DFT results

Pd3Sb2 (Ibam), (010) surface, 21.7 Å film by r²SCAN+rVV10 => γ_surf 0.82 J/m²
Li3ClI2 (Imm2, #44) by r2SCAN => hole conductivity effective mass (directional harmonic mean) 1.116 mₑ
Co2Ni (I4/mmm, #139) by PET-OMat-S (machine-learned potential) => formation energy from the elements 0.00 eV atom⁻¹
ZrGe2 (P21/m) by LDA => DOS near EF (about ±0.4 eV) 0.297 states/eV per atom
YIr4B4 (P42/n, #86), C substitutional on B (C_B), 1 out of 16 by MACE-MPA-0 (machine-learned potential) => ΔE_sub 1.79 eV
HfZrPtSe6 (Cm, #8), 2D form, layer number N = 1 by HSE12+SOC => theoretical minimum direct energy gap 1.421 eV
CaLa (P4/nmm, #129), (1 1 0) surface, t_film = 10.5 Å by r2SCAN (remark: doubtful) => DOS near EF (about ±0.2 eV) 1.369 states/eV per atom
germanium phosphide (GeP) (R3m, #160) by BEEF-vdW => theoretical energy band gap 0.00 eV; vs experiment: GeP (C2/m): band gap = 0.9 eV